Simulation summary

At the r2SCAN+D3(BJ)-ATM level, In3GaP4 [I-42m, No. 121] shows a V/N of 24.0 Å^3/atom. At the r2SCAN level, Hf4Fe [I4/m, No. 87] shows a V/N of 19.6 Å^3/atom. According to r2SCAN, CaNbRh2 [P4/mmm, No. 123] has a V/N of 18.4 Å^3/atom. According to r2SCAN, cesium hexachloroplumbate(IV) [P-3m1, No. 164] has a V/N of 32.2 Å^3/atom. Experimentally, Cs2PbCl6 (Fm-3m) has a volume of 31.57 Å³/atom (diffraction).